Simulation summary

Q: What does EAM (force field) give for CuTi (R-3m) (remark: doubtful: it relaxed to a cell whose proportions differ from the given one's by over 8%)?
A: The bulk modulus is 90 GPa.

In the lab, Si3N4 (Fd-3m) shows a shear modulus of 148 GPa (γ, spinel, nanoindentation) and a Young's modulus of 583.8 GPa (cubic spinel (gamma), ceramic, Brillouin scattering).
Task: estimate the vdW-DF-cx result for gamma-Si3N4 (Fd-3m).
Answer: shear modulus (Hill average) 247.9 GPa, Young's modulus (Hill average) 575.5 GPa, elastic constant C11 500.8 GPa, elastic constant C12 174.0 GPa and elastic constant C44 327.8 GPa

Task: estimate the HSE06 result for Mo2SSe2Te (P3m1) (strained +4.5% in shear between [11-20] and [0001]).
Answer: computed smallest direct gap 1.187 eV

Task: estimate the PBEsol result for Sb3GaPAs3 (Pmm2).
Answer: density of states within about 0.2 eV of the Fermi level 0.234 states/eV per atom

Q: What does HSE06 give for a sheet of PbSnGeTe4?
A: The computed band gap is 0.00 eV.

Task: estimate the PBEsol result for Al2InAsSb2 (Cm) (with the lattice vectors of GaAl2AsSb2).
Answer: bulk modulus 72 GPa

Q: What does PBEsol give for Co3IrSi8 (Cmmm)?
A: The volume is 13.2 Å³/atom.

Task: estimate the PBE result for Au4PbSnP4 (Amm2).
Answer: density of states within about 0.2 eV of the Fermi level 0.342 states/eV per atom

Task: estimate the r2SCAN result for CuSn2O3 (Cmm2).
Answer: volume 17.2 Å³/atom

Q: What does rev-vdW-DF2 give for ordered Si0.5Ge2.5C (P3m1)?
A: The formation energy is 0.51 eV/atom.

Q: What does PET-OMat-S (machine-learned potential) give for chalcopyrite ZnSiAs2 (I-42d)?
A: The volume is 22.2 Å³/atom.

Task: estimate the PET-OMat-S+D3(BJ) (machine-learned potential) result for In2SSe2 (P-3m1) (+2% equibiaxial strain in (0001)).
Answer: energy relative to the unstrained cell 6.916 meV/atom and mean in-plane stress, positive in tension 2.215 GPa

Q: What does r2SCAN give for Pd6FeMn (P4/mmm)?
A: The volume is 14.6 Å³/atom.

Task: estimate the MACE-MPA-0+D3(BJ) (machine-learned potential) result for SnZnGe2N4 (Cm).
Answer: formation energy -0.02 eV/atom

In experiments on Sr2CoWO6 (P21/c) at ambient pressure, the ordered moment is 2.35 μB (powder, for Co, 4 K, neutron diffraction).
Q: What does r2SCAN give for strontium cobalt tungstate (Sr2CoWO6) (Fm-3m) (at 2 GPa)?
A: The density of states within about 0.2 eV of the Fermi level is 0.454 states/eV per atom, the spin polarisation near the Fermi level is -100 % and the largest spin moment on one atom is 2.712 μB.

Q: What does PBEsol+D3 give for HgP2 (P4_32_12)?
A: The computed smallest direct gap is 1.209 eV.

Task: estimate the PBE result for CuPt-ordered Ga2PAs (R3m) (R3m order with 50% unlike pairs).
Answer: energy relative to the R3m order with 25% unlike pairs 0.123 meV/atom

Q: What does r2SCAN give for MgCa3LiB3N6 (R-3m) (+2.4% equibiaxial strain in (0001))?
A: The static dielectric constant is 19.1.

In experiments on GaN (P63mc), the shear modulus is 120 GPa (isotropic average), the Young's modulus is 294 GPa, the C11 is 374 GPa (wurtzite), the C12 is 145 GPa (wurtzite) and the C13 is 106 GPa (wurtzite, single crystal, bulk).
Task: estimate the PBE result for wurtzite gallium mononitride (P6_3mc).
Answer: shear modulus (Hill average) 104.4 GPa, Young's modulus (Hill average) 260.1 GPa, elastic constant C11 323.4 GPa, elastic constant C12 111.5 GPa and elastic constant C13 77.89 GPa

Task: estimate the PBEsol result for WGeSi (I4mm).
Answer: lattice constant a 3.255 Å, lattice constant c 8.009 Å, density 11.14 g/cm³ and mean distance to the nearest neighbour 2.629 Å

Q: What does LDA give for In2GaAs3 (I-4m2)?
A: The bulk modulus is 64 GPa.

Q: What does PBEsol give for In3SbBi2 (Pmm2) (-1% equibiaxial strain in (001))?
A: The lattice constant a is 4.756 Å, the lattice constant b is 14.55 Å, the lattice constant c is 4.947 Å, the density is 8.577 g/cm³, the mean distance to the nearest neighbour is 3.049 Å and the shortest distance from Sb to its first shell of neighbours is 3.019 Å.

Task: estimate the rVV10 result for Ga4S3Te3 (C2/m).
Answer: computed band gap 0.00 eV

Experimentally, LiI (Fm-3m) has a Poisson's ratio of 0.264 (single crystal, 300 K) and a longitudinal speed of sound of 2.846 km/s (isotropic speed). Experimentally, LiI (NaCl structure, Fm-3m) has a transverse speed of sound of 1.609 km/s (polycrystal, derived from elastic constants and density, VRH average). Experimentally, LiI (rock salt, Fm-3m) has a Debye temperature of 179.8 K (single crystal, 295 K, from elastic constants, from Hill average velocities, ultrasonic pulse).
Q: What does PBE give for hexagonal lithium iodide?
A: The elastic constant C33 is 23.29 GPa, the elastic constant C44 is 4.82 GPa, the Poisson's ratio (Hill average) is 0.339, the longitudinal speed of sound in a polycrystal is 2.551 km/s, the transverse speed of sound in a polycrystal is 1.260 km/s and the elastic Debye temperature is 130.7 K.

Task: estimate the PBEsol result for AuSbW2O8 (P2).
Answer: lattice constant a 5.106 Å, lattice constant b 5.754 Å, lattice constant c 5.423 Å, density 8.489 g/cm³, mean distance to the nearest neighbour 1.892 Å and β of the conventional cell 90.21 °

Task: estimate the rev-vdW-DF2 result for ordered SnS0.5Te1.5 (P3m1).
Answer: formation energy -0.10 eV/atom

Q: What does PET-OMAD-S (machine-learned potential) give for ordered Sb2Se0.5Te2.5 (C2/m) ([100] axis strained uniaxially by -0.5%)?
A: The energy relative to the unstrained cell is 0.063 meV/atom and the uniaxial stress, positive in tension is -0.135 GPa.

Q: What does optB88-vdW give for CuSnO2 (P4mm)?
A: The density of states within about 0.2 eV of the Fermi level is 0.447 states/eV per atom and the mean Fermi velocity is 3.245 10⁵ m/s.

Q: What does GW (G0W0 from PBEsol) give for ordered NaCl0.5I0.5 (Amm2)?
A: The computed band gap is 5.28 eV.

Q: What does r2SCAN+D3(BJ) give for Bi2Sc4SeTe8 (Cm) (remark: doubtful)?
A: The mean electron effective mass is 0.60 m_e.

Task: estimate the MACE-MPA-0 (machine-learned potential) result for Al4Cu3Ti7 (P4mm) (-2% equibiaxial strain in (001)).
Answer: energy relative to the unstrained cell 4.861 meV/atom and mean in-plane stress, positive in tension -2.606 GPa

Task: estimate the PBE result for Al4FeHgSe8 (F-43m).
Answer: largest spin moment on one atom 3.189 μB